| compound | space group | case | theory | computed band gap [eV] | experimental value |
|---|---|---|---|---|---|
| delafossite copper tantalum nitride | R-3m, no. 166 | -1% axial strain in the [1-100] direction | GLLB-SC | 1.7 | unstrained CuTaN2 (R-3m): optical gap = 1.5 eV (powder, diffuse reflectance) |